Calculated properties

formula & space group & system & lab value & method & remark & result \\
\hline
Al4MnPd5 & P4/mmm & - & - & DFT (r2SCAN) & not the ground state & bulk modulus 159 GPa \\
Ag6InSn2 & C2/m & - & - & rMS-RPBEl & - & volume 20.6 Å³ per atom \\
LaIrCoO6 & P312 & at p = 8 GPa & - & hybrid DFT (HSE06) & - & largest spin moment on one atom 1.519 μB \\
V2Cr4C3N3 & P3m1 & - & - & DFT (r2SCAN) & - & formation energy -0.43 eV per atom \\
Ca3Ga3Sn2VO14 & P321 & - & - & DFT-PBEsol & - & formation energy -2.20 eV per atom \\
YbFe2Ge2 & I4/mmm & spins ferromagnetic & - & r2SCAN-L & 4f moments left out & density of states within about 0.4 eV of the Fermi level 0.657 states/eV per atom; spin polarisation near the Fermi level -10.52 %; largest spin moment on one atom 1.901 μB \\
Ca2HfO4 & I4/mmm & - & - & DFT-PBEsol & - & electron effective mass 0.50 electron masses \\
BaSrSnS4 & P21/m & - & - & DFT-PBEsol & doubtful & electron effective mass 0.43 electron masses \\
RuCu3Al & I4mm & - & - & DFT-PBEsol & - & density of states within about 0.2 eV of the Fermi level 0.717 states/eV per atom \\
15R-zinc sulfide & R3m & - & volume 19.85 Å³/atom (15-layer polytype, diffraction) & Stillinger-Weber (force field) & - & volume 19.7 Å³ per atom \\
PbRhO3 & P63/mmc & - & - & DFT (r2SCAN) & doubtful: two programs disagree under PBEsol & formation energy -0.92 eV per atom \\
NaSc2BiO6 & R3 & - & - & DFT-PBEsol & - & computed smallest direct gap 1.768 eV \\
Co2PtNi & Amm2 & - & - & SevenNet-l3i5 (machine-learned potential) & - & volume 12.2 Å³ per atom \\
Ba2CdTe3 & Pnma & - & volume 37.20 Å³/atom (293 K, diffraction) & DFT-PBEsol & - & volume 36.2 Å³ per atom \\
Hf2TiIrO8 & C2/m & - & - & MACE-MPA-0 (machine-learned potential) & - & volume 11.9 Å³ per atom \\
CrB-type niobium monoboride & Cmcm & ε_biax = +1% in the (010) plane & - & DFT (r2SCAN) & - & density of states within about 0.2 eV of the Fermi level 0.228 states/eV per atom; mean Fermi velocity 5.978 10⁵ m/s; energy relative to the unstrained cell 4.313 meV/atom; mean in-plane stress, positive in tension 6.102 GPa \\
Fe4IrIn5 & P4/mmm & - & - & PBEsol+SOC & - & largest spin moment on one atom 2.092 μB; largest orbital moment on one atom, in size 0.108 μB \\
tetragonal SrHfO3 & I4/mcm & +1.5% uniaxial strain along [110] & - & DFT-PBEsol & doubtful: two programs disagree under PBEsol & hole mass (harmonic mean over directions) 2.350 m_e \\
BaSr3S4 & P4/mmm & - & - & DFT-PBEsol & - & elastic constant C13 18.28 GPa; elastic constant C33 116.9 GPa; elastic constant C44 23.31 GPa; Poisson's ratio (Hill average) 0.244; longitudinal speed of sound in a polycrystal 4.878 km/s; transverse speed of sound in a polycrystal 2.838 km/s \\
KSnAs & P63mc & - & - & DFT-PBEsol & - & electron effective mass 0.10 electron masses \\
Mg8S3O2SeTe2 & Pmm2 & - & - & DFT-PBEsol & - & volume 21.8 Å³ per atom \\
Rb2MgCdF6 & Fm-3m & - & - & DFT (r2SCAN) & - & computed band gap 5.99 eV \\
scandium disilicate & P21/c & - & - & hybrid DFT (HSE06) & doubtful: it includes the strain energy of another functional's geometry & formation energy -3.37 eV per atom \\
Hf3Ni & Cmcm & - & - & DFT (r2SCAN) & - & volume 19.2 Å³ per atom \\